Within DFT-r2SCAN, indium tribromide (InBr3) (P-3) is found to have a formation enthalpy of -0.97 eV/atom. In experiments on InBr3 (C2/m), the formation enthalpy is -428.8 kJ/mol (at 298 K). Within DFT-r2SCAN, KMoO3 (Pm-3m) is found to have an average volume per atom of 12.0 Å³/atom. Within r²SCAN+rVV10, MgBe2S3 (Cc) is found to have an aa component of the lattice thermal conductivity tensor at room temperature (BTE with r2SCAN force constants) of 22.19 W/m-K, a κph(300 K) parallel to b from the Peierls–Boltzmann equation at the r²SCAN level of 19.92 W/m-K, a κL along c at room temperature (r2SCAN-BTE) of 21.46 W/m-K, a phonon mean free path at 50% cumulative lattice thermal conductivity at room temperature (BTE, r2SCAN) of 139.1 nm, a lattice contribution to the thermal conductivity at room temperature (directional average, single isotope per element, r2SCAN + BTE) of 21.25 W/m-K and a 4-phonon to total scattering rate ratio for heat-carrying modes (phonon BTE, r2SCAN, 300 K) of 5.0 %. Within r²SCAN, from the optical spectrum, HoCuAsO (P4/nmm) is found to have a Drude plasma frequency of 3.63 eV. Within r²SCAN+rVV10, In2TeSe4 (I4/m) is found to have an average volume per atom of 28.5 Å³/atom. the Nb4SiSb2(110) surface (I4/mcm) was studied in DFT-r2SCAN, where its specific surface energy equals 1.05 J m-2. Within DFT-HSE06, Ca2PtO4 (Pbca) is found to have a calculated minimum direct band gap of 2.41 eV. Sm8Bi3O9 (I-4m2) was studied in r²SCAN, from the optical spectrum, where its Drude plasma frequency equals 4.07 eV. CuAl4 (Cmmm) was studied in DFT-r2SCAN, where its average volume per atom equals 16.1 Å³/atom. Within optB86b-vdW, dihydrogen monoxide (H2O) (Cmc21) is found to have a formation enthalpy of -1.03 eV/atom. In experiments on H2O (ice I (hexagonal), P63/mmc), the formation enthalpy is -292.72 kJ/mol (273 K). Within DFT-r2SCAN, LaRh3O6 (Pnma) is found to have a shear modulus of 70 GPa and an E of 188 GPa. Within Boltzmann equation in r²SCAN+U, SrCu2O3 (Cmmm) is found to have a relative contribution of phonon coherences to the lattice thermal conductivity at room temperature (BTE, r2SCAN+U) of 4.00 % and an average frequency-normalised phonon broadening at room temperature from r2SCAN+U Boltzmann transport calculations of 2.30 %. BaAl3 (P63/mmc) was studied in DFT-r2SCAN, where its net magnetic moment μ equals 0.00 Bohr magnetons per atom. Within r²SCAN+rVV10, Bi3As (R-3m) is found to have an average volume per atom of 31.8 Å³/atom. Li2MgSe2 (P-3m1) (bands: hse06, direction: fastest, kelvin: 300, field: 100, length: 50) was studied in ensemble Monte Carlo (on r²SCAN's valleys corrected by HSE06) (remark: with couplings borrowed from higher states), where its electron peak velocity v_peak equals 1.34 10⁷ cm/s, its applied field needed to bring electrons to 90% of their highest drift velocity equals 160 kV/cm, its threshold field Eth for peak electron velocity equals 230 kV/cm, its electron drift velocity reduction from E_peak to 2E_peak equals 24 %, its electron drift velocity under an applied field of 100 kV/cm equals 0.86 10⁷ cm/s and its average electron energy at 100 kV/cm equals 0.058 eV. Within DFT-r2SCAN, rutile niobium(IV) oxide is found to have a formation enthalpy of -2.75 eV/atom. In the lab, it shows a formation enthalpy of -797 kJ/mol (rutile type). Fe2O3 (C2/m) was studied in r²SCAN+U, where its calculated density equals 4.85 g cm⁻³ and its formation energy with respect to competing phases equals 46 meV per atom. Experiment gives Fe2O3 (haematite, R-3c) a density of 5.3 g/cm³ (specific gravity). Within DFT-r2SCAN, the Nb3Cu(104) surface (P4/nmm) is found to have a specific surface energy of 2.22 J m-2. patronite vanadium tetrasulphide was studied in DFT-r2SCAN, where its calculated bandgap equals 1.50 eV. As measured, it has a band gap of 1.0 eV (approximate). CuTiNbO5 (P21) was studied in DFT-HSE06 (remark: without LO-TO splitting), where its top zone-centre optical mode equals 954 1/cm. Within r²SCAN+rVV10, Ag3NbSe4 (P-43m) is found to have a shear modulus of 10 GPa and an E of 27 GPa. olivine-type lithium tetrabromozincate was studied in DFT-r2SCAN, where its clamped-ion permittivity ε∞ computed with the r2SCAN functional equals 2.97. Within Boltzmann equation in r²SCAN, B2O3 (Ia-3) (temperature: 100) is found to have an average frequency-normalised phonon linewidth at 100 K (Boltzmann transport, r2SCAN) of 8.50 %. ZnGa3Ge2Te2 (C2) was studied in r²SCAN+rVV10, where its calculated density equals 5.43 g cm⁻³, its formation energy with respect to competing phases equals 102 meV per atom, its cohesive energy equals 3.13 eV/atom and its density of states at the Fermi energy equals 0.38 per eV per atom.